## Cs2 H6 Si1 (space group #225)
PBEsol results
bulk modulus: 19 GPa

## BaGe2 (space group I41/amd), on the lattice of BaSi2
PBEsol results
remark: doubtful
Drude plasma energy (mean over directions): 2.879 eV
Drude plasma energy (in the basal plane): 3.087 eV
Drude plasma energy (along c): 2.408 eV

## Sr2AlNbO6 (space group Fm-3m)
r2SCAN results
formation energy: -3.30 eV/atom

## Ba3 In1 N3 (space group #176)
HISS results
theoretical smallest direct gap: 1.530 eV

## Hg1 Se1 Sn1 (space group #67), (001) plane strained biaxially by +1%
LDA results
volume: 25.2 Å³/atom

## Bi2Pd (space group C2/m)
HSEsol results
density of states within about 0.4 eV of the Fermi level: 0.357 states/eV per atom

## Ga3As3Te4Se2 (space group P-1)
PET-OMAD-S (machine-learned potential) results
shear modulus (Hill average): 25.07 GPa
Young's modulus (Hill average): 64.94 GPa
Poisson's ratio (Hill average): 0.295
longitudinal speed of sound in a polycrystal: 3.668 km/s
transverse speed of sound in a polycrystal: 1.978 km/s
elastic Debye temperature: 228.5 K

## O3 Ti1 Zn1 (space group #2)
HSE06 results
volume: 14.3 Å³/atom

## La1 Li3 Sb2 (space group #164), with the lattice vectors of Li3LaBi2
SevenNet-l3i5 (machine-learned potential) results
lowest optical phonon at the zone centre (negative if imaginary): 65.16 cm⁻¹

## Ca1 S2 (space group #15)
PBEsol results
hole mass (harmonic mean over directions): 0.976 m_e
shear modulus (Hill average): 25.50 GPa
Young's modulus (Hill average): 65.81 GPa
Poisson's ratio (Hill average): 0.290
longitudinal speed of sound in a polycrystal: 5.654 km/s

## paramontroseite VO2 (space group Pnma)
HSE12s results
remark: doubtful
theoretical band gap: 1.98 eV
measured: VO2 (phase not stated): band gap 0.61 eV (semiconducting phase, from analysis of transport data, electrical measurements)

## Be2 Mg1 N2 (space group #164)
HSE06 results
theoretical band gap: 5.41 eV

## Au1 Ge1 P3 Si1 (space group #8)
PET-OMAD-S (machine-learned potential) results
shear modulus (Hill average): 36.19 GPa
Young's modulus (Hill average): 96.14 GPa
Poisson's ratio (Hill average): 0.328
longitudinal speed of sound in a polycrystal: 5.068 km/s
transverse speed of sound in a polycrystal: 2.563 km/s
elastic Debye temperature: 317.2 K

## Cs2PdO2 (space group Cmc21)
PBEsol results
formation energy: -0.97 eV/atom

## Hf5 Nb1 Pd2 (space group #139)
HSE12 results
remark: doubtful: it relaxed to a cell whose proportions differ from the given one's by over 8%
density of states within about 0.4 eV of the Fermi level: 0.613 states/eV per atom
energy of mixing from Nb3Pd and Hf3Pd in the Cmmm structure: -27.45 meV/atom

## P1 S1 Ti1 (space group #71)
HSE06 results
volume: 15.1 Å³/atom

## Ge1 Hf1 (space group #62)
HISS results
theoretical band gap: 0.00 eV
measured: band gap 0 eV (metallic, no gap)

## Au2 Ba1 Sn2 (space group #139), with the lattice vectors of BaAu2Ga2
SOGGA results
remark: without LO-TO splitting
highest zone-center phonon: 198 cm-1

## Au1 Ba2 O4 Sc1 (space group #123)
LDA results
formation energy: -2.83 eV/atom

## Cl4 Cs2 I2 Te1 (space group #87)
SevenNet-0+D3(BJ) (machine-learned potential) results
remark: doubtful: it relaxed to a cell whose proportions differ from the given one's by over 8%
shear modulus (Hill average): 1.43 GPa
Young's modulus (Hill average): 4.12 GPa
elastic constant C11: 12.76 GPa
elastic constant C12: 10.07 GPa
elastic constant C13: 9.88 GPa
elastic constant C33: 16.93 GPa

## As3 Ba1 Mg2 P1 Sr3 (space group #8)
PBEsol results
remark: doubtful
electron effective mass: 0.39 m_e

## Pb5 Se8 Sn3 (space group #166)
HSE06 results
theoretical band gap: 0.22 eV

## As1 Ba1 Lu1 O6 Sr1 (space group #216)
r2SCAN results
remark: doubtful: the cell and its end members may not have kept one structure
energy of mixing from Ba2LuAsO6 and Sr2LuAsO6 in the Fm-3m structure: 6.101 meV/atom

## Pb3 Se3 Sn1 Te1 (space group #160)
HSEsol results
remark: doubtful
electron effective mass: 0.12 m_e